Simulation summary

Within HSE06, InTa3 (Pm-3n, no. 223) is found to have a DOS within ~0.2 eV of EF of 1.053 states/eV per atom. Within rSCAN, NaF2H (P63/mmc) is found to have a calculated band gap of 7.8 eV. SnPb4SSe4 (R3m, no. 160) was studied in r2SCAN, where its lowest optical-branch frequency at the BZ center (negative for an imaginary mode) equals -35.47 cm-1. Ga2In2S3Se (R3m, no. 160) was studied in rVV10, where its lowest optical-branch frequency at the BZ center (negative for an imaginary mode) equals 20.38 cm-1. AuLaSe2 (Pnnm, no. 58) (on the lattice of LaAuS2) was studied in HSE06, where its calculated band gap equals 1.9 eV. Within r2SCAN, Zn4PtAu2 (R-3m, no. 166) is found to have an electron-phonon resistivity at 300 K of 10 micro-ohm cm. Within r2SCAN+D3(BJ), GaBr2Cl (P1, no. 1) is found to have a density ρ of 4.186 g/cm^3, a mean nearest-neighbor separation of 2.453 Å, a unit-cell edge length a of 6.230 Å, a unit-cell edge length b of 6.296 Å, a length of lattice vector c of 7.149 Å and an average Ga-site bond length (6 nearest neighbors) of 2.482 Å. HfAg2Cs2S4 (C222, no. 21) was studied in rev-vdW-DF2, where its volume equals 29 Å³/atom. Within r2SCAN+SOC, TiHfCN (R3m, no. 160) (at 7.5 GPa) is found to have a DOS within ~0.2 eV of EF of 0.282 states/eV per atom. Within HSE06, Ni2Ge3O8 (C2/m, no. 12) is found to have a volume of 10 Å³/atom. Within optB86b-vdW, IrVGe (F-43m, no. 216) is found to have a lowest optical-branch frequency at the BZ center (negative for an imaginary mode) of 215.4 cm-1. L12 Fe3Ge (-0.8% biaxial strain in the (001) plane) was studied in SevenNet-l3i5 (machine-learned potential), where its volume equals 12 Å³/atom. When unstrained Fe3Ge (P63/mmc) is measured, the volume is 12.21 Å³/atom (diffraction). YLaMg (I4mm, no. 107) (+2.25% shear strain between [110] and [001]) was studied in PET-MAD-S 1.6 (machine-learned potential), where its lowest optical-branch frequency at the BZ center (negative for an imaginary mode) equals 46.36 cm-1. Zn5SSe3Te (R3m, no. 160) was studied in r2SCAN, where its enthalpy of formation equals -0.8 eV/atom. 1T-niobium diselenide (+1.8% shear strain between [11-20] and [0001]) was studied in HSE06+D3(BJ), where its DOS within ~0.2 eV of EF equals 0.417 states/eV per atom, its average Fermi velocity equals 6.470 10⁵ m/s, its energy relative to the unstrained structure equals 0.679 meV atom⁻¹ and its shear stress τ equals 0.590 GPa. Ti5SiMo2Ru4 (I4/mmm) was studied in r2SCAN, where its density ρ equals 8.271 g/cm^3, its mean nearest-neighbor separation equals 2.640 Å, its unit-cell edge length a equals 4.306 Å, its length of lattice vector c equals 18.70 Å, its mean bond length at the Ti site for 8-fold coordination equals 2.666 Å and its mean bond length at the Si site for 8-fold coordination equals 2.620 Å.